Q: What does r2SCAN0 give for RbMgBiCl6 (P312)?
A: The calculated lowest direct band-gap energy E_dir is 6.088 eV and the optical transition energy (median) is 11.01 eV.

Task: estimate the DFT-PBEsol result for Ru5Co2Ni5 (C2/m) (on the lattice of Fe5Co2Ni5).
Answer: density of electronic states g(E) within roughly 0.4 eV on either side of the Fermi level 1.220 states/eV per atom, spin polarization near EF 0.10 % and maximum atom-resolved spin moment 0.538 μ_B

Q: What does WC give for Na2Se5 (C2/m)?
A: The lowest optical-branch frequency at the BZ center (negative for an imaginary mode) is 18.18 1/cm.

Q: What does vdW-DF-C09 give for InGa3PBi3 (Pmm2)?
A: The ΔEf is 0.03 eV per atom.

Task: estimate the AM05 result for AuSbO2 (R-3m) (-1% biaxial strain in the (0001) plane).
Answer: atomic volume 17.3 Å³ per atom

Task: estimate the rMS-RPBEl result for MoAu4 (C2/m) (under biaxial strain of +2% in the (010) plane).
Answer: total magnetic moment per atom 0.00 μB per atom

Q: What does PBEsol+DMFT give for Hf2FeIr3 (Cmmm) (uniaxial [001] strain of +1.5%)?
A: The maximum long-time d-shell magnetic moment in the paramagnetic phase is 1.735 μ_B and the largest instantaneous d-shell magnetic moment is 2.278 μ_B.

Q: What does HSE06+D3(BJ) give for CH4N2Te (P2_12_12)?
A: The calculated lowest direct band-gap energy E_dir is 2.850 eV and the orientationally averaged effective hole mass (harmonic average) is 0.889 m0.

Task: estimate the r2SCAN+D3(BJ) result for C6Cl2P2S4 (P2_1/c) (remark: doubtful: the gap is so narrow that the bands may be inverted).
Answer: orientationally averaged effective hole mass (harmonic average) 2.175 m0

Q: What does DFT-PBEsol give for KTiCl3 (P63/mmc)?
A: The calculated Eg is 0.00 eV.

When CdSb2O6 (P-31m) is measured, the optical gap is 3.48 eV (at an unstated temperature, from a diffuse-reflectance Tauc plot, on a powder).
Q: What does PBE0@PBE give for CdSb2O6 (P-31m)?
A: The calculated Eg is 4.04 eV.

Q: What does hybrid DFT (HSE06) give for BaLa2Nb2O9 (I4/mmm)?
A: The atomic volume is 14.1 Å³ per atom.

Q: What does SevenNet-l3i5 (machine-learned potential) give for Sc4AlSeS2 (P2/m)?
A: The bulk elastic modulus is 81 GPa.

Q: What does DFT (r2SCAN) give for LaGaB2O6 (R-3)?
A: The G_Hill is 56.55 GPa, the polycrystalline Young's modulus (Hill) is 151.9 GPa, the elastic stiffness constant C11 is 312.2 GPa, the elastic stiffness constant C12 is 134.6 GPa and the elastic stiffness constant C13 is 112.9 GPa.

Task: estimate the optB88-vdW result for Hf2PdN (Cmcm).
Answer: density of electronic states g(E) within roughly 0.2 eV on either side of the Fermi level 0.659 states/eV per atom

Q: What does DFT (r2SCAN) give for Y2SbTe (R-3m)?
A: The atomic volume is 29.7 Å³ per atom.